## ZrTi$_5$Ga$_2$O$_2$ [Amm2, orthorhombic], cell parameters taken from Hf$_5$ZrGa$_2$O$_2$
HISS results
density of states within about 0.2 eV of the Fermi energy: 0.401 states/eV per atom

## Cu$_2$CdHfSe$_4$ [I-42m, tetragonal], +1% [001] uniaxial strain, lateral dimensions fixed
r2SCAN meta-GGA results
computed bandgap energy: 1.2 eV

## In$_3$Ga$_2$P$_5$ [I-4m2, tetragonal]
DFT-LDA results
computed minimum direct band gap: 0.752 eV

## CeCu2Si2 [I4/mmm], under an applied pressure of 8 GPa
r2SCAN meta-GGA results
volume: 15 Å³/atom
observed: CeCu2Si2 (I4/mmm) at ambient pressure: volume = 16.59 Å³/atom (198 K, diffraction)

## Cu$_4$InSn$_2$Sb [I4/mmm, tetragonal]
PET-OMat-S (machine-learned potential) results
volume: 20 Å³/atom

## Zr$_4$TiTaN$_6$ [Amm2, orthorhombic], under biaxial strain of -2% in the (100) plane
GGA-PBEsol results
density of states within about 0.4 eV of the Fermi energy: 0.341 states/eV per atom
elastic strain energy: 17.69 meV per atom
average in-plane normal stress (+ tensile, − compressive): -12.80 GPa

## Ti$_4$Ag$_3$AuZn$_8$ [I4/mmm, tetragonal]
MACE-MPA-0 (machine-learned potential) results
heat of formation: -0.1 eV/atom

## Pb$_4$Sn$_3$S$_7$ [Imm2, orthorhombic], uniaxially strained by -4.5% along [100]
r2SCAN meta-GGA results
d$_{max}$ from Pb to its first coordination shell: 3.000 Å
average Poisson strain: 1.384 %

## Li$_2$MoTe$_4$ [I-42m, tetragonal]
rev-vdW-DF2 results
B$_0$: 13 GPa

## GaAl$_6$BN$_8$ [P3m1, trigonal], cell parameters taken from InAl$_6$BN$_8$
HSE06+BSE results
refractive index n at 589 nm with electron-hole interaction: 2.301

## YSc2Sn4 [Immm]
GGA-PBEsol results
θ$_D$ from elastic constants: 180.7 K

## Lu$_2$AuCu [Pmc2$_1$, orthorhombic]
r2SCAN meta-GGA results
volume: 21 Å³/atom